- Ga2S2Se (Cc), -3% biaxial strain in the (001) plane, other dimensions held: Hartree-Fock calculated lowest direct band-gap energy E_dir 9.306 eV
- Hg2Zn3S2Te3 (R3m): HSE calculated lowest direct band-gap energy E_dir 0.225 eV
- 1T-SnSe2 (P-3m1), +3% shear strain between [11-20] and [1-100]: optB88-vdW calculated lowest direct band-gap energy E_dir 0.444 eV [experiment: unstrained SnSe2 (CdI2 type, P-3m1): smallest direct gap = 1.62 eV (single crystal, 300 K, forbidden direct transitions, optical absorption edge)]
- ZrTiO4 (Pmc21): HSE calculated lowest direct band-gap energy E_dir 4.660 eV [experiment: ZrTiO4 (alloy, Pbcn): band gap = 3.65 eV (diffuse reflectance at room temperature)]
- elpasolite caesium silver bismuth bromide, (001) plane strained biaxially by +1.5%, remaining dimensions unchanged: r²SCAN calculated lowest direct band-gap energy E_dir 2.674 eV [experiment: Cs2AgBiBr6 (Fm-3m): smallest direct gap = 2.5 eV (film, optical absorption)]
- zinc silicon nitride (I-42d): AK13 calculated lowest direct band-gap energy E_dir 4.149 eV
- Cd4SSe3 (R3m), +2% (0001) biaxial strain: HISS calculated lowest direct band-gap energy E_dir 1.905 eV, total energy per atom referenced to zero strain 6.595 meV per atom, mean biaxial stress (tension positive) 1.887 GPa
- GaAl4Sb5 (R3m): r²SCAN calculated lowest direct band-gap energy E_dir 0.998 eV [experiment: Al0.8Ga0.2Sb (alloy, F-43m): band gap = 1.49 eV (300 K, cast ingot, p-type 8.6e17 to 2.8e18 cm-3, optical)]